First-principles data

## tetragonal InLa₂O₆Sc in P4/mmm
PBEsol results
calculated E_g: 2.51 eV

## trigonal GeSn₂Te₃ in P3̄m1
HSE06@PBE results
calculated E_g: 0.36 eV

## rhombohedral SSeTe₂Zn₄ in R3m
PBEsol results
mass density: 5.360 g cm⁻³
avg. NN distance r_NN: 2.458 Å
a: 4.099 Å
unit-cell parameter c: 40.10 Å
mean distance between the zinc site and the 4 closest atoms: 2.512 Å

## orthorhombic C₂WZr in Pmm2
MACE-MPA-0 (machine-learned potential) results
average volume per atom: 11.6 A^3/atom

## trigonal Mo₂N₆WZr₃ in P3m1
SevenNet-l3i5 (machine-learned potential) results
average volume per atom: 11.3 A^3/atom

## Ba2ZrNbO6 in P4/mmm
revPBE results
calculated E_g: 0.00 eV

## β-tungsten diphosphide, +2.4% shear strain between [010] and [001]
PBEsol results
density of states within about 0.2 eV of the Fermi energy: 0.182 states/eV per atom
strain-induced change in total energy: 4.265 meV atom⁻¹
shear stress σ_s: 3.919 GPa

## GeBi2Te4, sheet, +4% biaxial strain in its plane
r2SCAN+SOC results
strain-induced change in total energy: 22.21 meV atom⁻¹
average in-plane stress (tensile positive): 3.521 N/m

## Ba2BiVO6 in Pm
PBE results
magnetization M: 0.04 Bohr magnetons per atom

## tetragonal Mo₃Ta in I4/mmm
PBE results
density of states within about 0.4 eV of the Fermi energy: 0.505 states/eV per atom

## zinc-blende Si₀.₅Ge₀.₅
AM05 results
remark: doubtful: it includes the strain energy of another functional's geometry
relative total energy (Pmma phase taken as zero): 4.62 meV atom⁻¹

## CuAu-I ordered InGaAs2 in P-4m2, -1.5% biaxial strain in the (001) plane
vdW-DF-C09 results
wavenumber of the lowest-lying optical phonon at the Brillouin zone centre (negative if imaginary): 58.45 cm^-1

## TiTaCN in Cm
PBEsol results
mean distance between the tantalum site and the 6 closest atoms: 2.186 Å

## wurtzite CdTe in P63mc, +3% biaxial strain in the (0001) plane, other dimensions held
PBE results
orientationally averaged effective hole mass (harmonic average): 0.112 m_0
strain-induced change in total energy: 14.30 meV atom⁻¹
mean in-plane stress (negative in compression): 2.146 GPa
lab value: unstrained CdTe (zincblende, F-43m): hole mass = 0.75 m_e (300 K)

## BrGe₂P, freestanding sheet, +1.2% biaxial strain in its plane
HSE06 results
calculated smallest valence-to-conduction band gap at the same k-point: 1.802 eV

## triclinic Al₂As₂In₂PSb in P1, P1 order with 67% unlike pairs
LDA results
remark: doubtful: it includes the strain energy of another functional's geometry
formation energy from the elements: -0.29 eV per atom

## antimony telluride (Sb₂Te₃), freestanding sheet, -1.5% biaxial strain in its plane
PBE results
remark: without LO-TO splitting
highest-frequency Γ mode without LO–TO splitting: 175 cm^-1

## 3R-molybdenum disulfide, +1.6% uniaxial strain along [11-20]
non-SCC DFTB+LJ (tight binding) results
orientationally averaged effective hole mass (harmonic average): 0.622 m_0
lab value: unstrained MoS2 (2H, P63/mmc): hole mass = 0.8 m_e (in the basal plane, 20 K, ARPES)

## ZrSi5N8 in R-3m
PBEsol results
wavenumber of the lowest-lying optical phonon at the Brillouin zone centre (negative if imaginary): 95.77 cm^-1
average high-frequency dielectric constant: 6.540
n_avg (long-wavelength limit, mean over directions): 2.557

## orthorhombic PtSi in Pnma, -1% uniaxial strain along [100]
PBEsol results
a: 5.529 Å
b-axis lattice constant: 3.621 Å
unit-cell parameter c: 5.929 Å
mass density: 12.49 g cm⁻³
avg. NN distance r_NN: 2.417 Å
shortest Pt nearest-neighbour distance: 2.417 Å
lab value: PtSi (Pnma): a = 5.577, b = 3.587, c = 5.916 Å (diffraction, on the paper's own axes); unstrained PtSi (Pnma): density = 12.4 g/cm³ (300 K)

## rhombohedral MgO₆Si₂Zn in R3
HSE06 results
calculated smallest valence-to-conduction band gap at the same k-point: 6.805 eV

## trigonal SSbTe₂Y₂ in P3̄m1
LDA results
calculated E_g: 0.00 eV

## rhombohedral AgLiO₆Ta₂ in R3
HSE06@PBE results
calculated E_g: 4.29 eV

## TaVSi4 in P2, +1% biaxial strain in the (100) plane
LDA results
average volume per atom: 13.4 A^3/atom